Simulation summary

When Al₃Co (P4/mmm, tetragonal) is calculated with PET-OMat-S (machine-learned potential), the lowest zone-center optical phonon frequency (negative if imaginary) is 176.4 cm-1.
We ran RPBE on Na3Cu5O4 (Cm) (-0.8% biaxial strain in the (001) plane) and found that its theoretical lowest direct bandgap is 0.931 eV.
We ran DFT (PBE) on Nb₂TaCN₂ (Imm2, orthorhombic) (+1% equibiaxial strain in (010)) and found that its DOS within ~0.2 eV of EF is 0.300 states/eV per atom, its strain energy per atom is 3.971 meV per atom and its avg. in-plane stress (+ = tension) is 5.761 GPa.
When rock-salt SnS (Fm3̄m, cubic) is calculated with DFT (PBE), the G_VRH is 31.50 GPa, the polycrystalline Young's modulus (Hill) is 79.35 GPa, the C11 is 133.0 GPa, the C12 is 16.04 GPa, the C44 is 20.26 GPa and the ν_VRH is 0.260. In the lab, SnS (Pnma) shows a shear modulus of 14.5 GPa (ultrasonic pulse echo), a Young's modulus of 39.6 GPa (ultrasonic pulse echo) and a Poisson's ratio of 0.251 (polycrystal, 97% dense, ultrasonic longitudinal and transverse speeds).
We ran DFT (PBEsol) on Pd₃Rb₂Se₄ (Fddd, orthorhombic) (+1% uniaxial strain parallel to [010]) and found that its longest center-to-vertex distance in the Rb coordination polyhedron is 4.215 Å and its average transverse strain is -0.327 %.
When W₂ZrN₃ (I4/mmm, tetragonal) is calculated with DFT (r2SCAN), the crystallographic density Dx is 12.94 g/cm³, the average nearest-neighbor distance ⟨dNN⟩ is 2.139 Å, the unit-cell edge length a is 3.118 Å, the c-axis lattice parameter is 13.22 Å and the mean distance between the tungsten site and the 6 closest atoms is 2.189 Å.
We ran revPBE on Al2Ru (P-3m1) and found that its DOS within ~0.2 eV of EF is 0.630 states/eV per atom and its average Fermi velocity is 4.931 10⁵ m/s.
We ran Tersoff (force field) on Ge₅Si₇ (Cm, monoclinic) (+1% equibiaxial strain in (001)) and found that its average volume per atom is 21.3 Å³/atom.
When ZnO (sheared by +1.8% between the [11̄00] and [0001] axes) is calculated with DFT (PBE), the theoretical band-gap energy is 0.71 eV. Measurements on unstrained ZnO (wurtzite, P63mc) find a band gap of 3.2 eV.
When In2AlP3 (P3m1) is calculated with DFT (PBEsol), the theoretical band-gap energy is 1.15 eV.
When Ag3Au3Sn2 (Pm) is calculated with LDA+SOC, the DOS within ~0.2 eV of EF is 0.303 states/eV per atom.
We ran PET-OMat-S (machine-learned potential) on ZnLa2P2Te (P-6m2) and found that its B0 is 46 GPa.
We ran PBE+D3(BJ) on Sn₂NbS₄Se₂ (P3m1, trigonal) and found that its crystallographic density Dx is 5.166 g/cm³, its average nearest-neighbor distance ⟨dNN⟩ is 2.575 Å, its unit-cell edge length a is 3.608 Å, its c-axis lattice parameter is 17.58 Å and its mean distance between the niobium site and the 6 closest atoms is 2.577 Å.
We ran DFT (PBEsol) on NiPtCo₂Ge₈ (C2/m, monoclinic) (+1.6% equibiaxial strain in (001)) and found that its DOS within ~0.4 eV of EF is 0.351 states/eV per atom, its strain energy per atom is 4.043 meV per atom and its avg. in-plane stress (+ = tension) is 2.638 GPa.
We ran DFT (LDA) on NbMo3S7Se (P3m1) (at 4 GPa) and found that its theoretical band-gap energy is 0.00 eV.
When GeS₂ (P6₃/mmc, hexagonal) is calculated with DFT (r2SCAN), the theoretical band-gap energy is 0.00 eV. In the lab, GeS2 (amorphous) shows an optical gap of 3.07 eV (298 K, Tauc gap).
We ran revPBE on PtCoNi2Si4 (Pm) (on the lattice of PtPdNi2Si4) and found that its DOS within ~0.2 eV of EF is 0.350 states/eV per atom.
We ran DFT (PBEsol) on Ca₄NSbBr₂ (I4̄m2, tetragonal) (at p = 1 GPa) and found that its ΔV/V0 is -2.388 %.
We ran DFT (LDA) on ZnScInO₄ (R3m, rhombohedral) (remark: without LO-TO splitting) and found that its maximum zone-center phonon frequency (no LO-TO splitting) is 654 cm-1.
We ran PET-OMat-S+D3(BJ) (machine-learned potential) on 3R-MoS2 (R3m) (at 0.5 GPa) and found that its lowest zone-center optical phonon frequency (negative if imaginary) is 285.2 cm-1.
We ran TPSS on ordered W₀.₅Mo₀.₅N (P3m1, trigonal) and found that its DOS within ~0.2 eV of EF is 0.341 states/eV per atom.
When GeZrO3 (I4/m) (at 0.5 GPa) is calculated with HSE06@PBE, the theoretical lowest direct bandgap is 2.947 eV.
We ran rVV10 on alpha-CoI₂ (remark: not the ground state) and found that its average Fermi velocity is 1.129 10⁵ m/s, its spin polarisation of the electronic states near the Fermi level is -14.09 % and its largest local magnetic moment (spin contribution) is 2.308 Bohr magnetons.
When CaPbTi2O6 (Pmm2) is calculated with MACE-MPA-0 (machine-learned potential) (remark: doubtful: it relaxed to a cell whose proportions differ from the given one's by over 8%; without LO-TO splitting), the maximum zone-center phonon frequency (no LO-TO splitting) is 772 cm-1.
We ran DFT (PBEsol) on AlGaPN (Pmm2, orthorhombic) and found that its enthalpy of formation is -0.52 eV/atom.
We ran DFT (r2SCAN) on Al₂S₃ (Cc, monoclinic) and found that its average volume per atom is 21.9 Å³/atom.
We ran PET-OMat-S (machine-learned potential) on ordered Sc₀.₇₅In₀.₂₅N (C2/m, monoclinic) (+2.25% equibiaxial strain in (001)) and found that its strain energy per atom is 12.66 meV per atom and its avg. in-plane stress (+ = tension) is 7.208 GPa.
When ordered Hf₀.₅Ti₀.₅O (P321, trigonal) is calculated with CHGNet 0.3.0 (machine-learned potential), the average volume per atom is 11.9 Å³/atom.
When VTiO₄ (Pmmm, orthorhombic) (-1% equibiaxial strain in (001)) is calculated with DFT (PBE), the net spin moment is 0.17 μB/atom.
When TiGeO₄ (Cmmm, orthorhombic) (using the SnGeO₄ cell parameters) is calculated with hybrid DFT (HSE06), the theoretical band-gap energy is 2.54 eV.
We ran PBE+D3(BJ) on ordered Sn₀.₅Ge₀.₂₅Si₀.₂₅O₂ (Pm, monoclinic) and found that its average volume per atom is 10.6 Å³/atom.
When ZnSe (Fm-3m) is calculated with DFT (PBE), the DOS within ~0.2 eV of EF is 0.278 states/eV per atom, the average Fermi velocity is 4.844 10⁵ m/s, the G_VRH is 34.61 GPa, the polycrystalline Young's modulus (Hill) is 89.38 GPa, the C11 is 117.8 GPa and the C12 is 48.17 GPa. As measured, ZnSe (F-43m) has a shear modulus of 29 GPa (polycrystal, 298 K) and a Young's modulus of 71 GPa (298 K, Irtran 4).